La2CuAuZn4Ge2 (Amm2) by GAM => calculated Eg 0.00 eV
Fr2PI5 (I4mm) by PBE0 => second-order elastic constant C44 4.99 GPa, highest Gamma-point phonon wavenumber of the calculated cell 338.0 1/cm, ν (Hill average) 0.265, speed of sound (longitudinal, polycrystalline) 1.631 km/s, shear sound speed (polycrystalline) 0.923 km/s, Debye temperature derived from elastic moduli 82.37 K
Ta2Nb3VC6 (P3m1) by HSEsol => calculated Eg 0.00 eV
scheelite-type lutetium arsenate by DFT-PBEsol => mean atomic volume 11.1 Å3/atom; vs measured: LuAsO4 (I41/amd): volume = 12.53 Å³/atom (diffraction)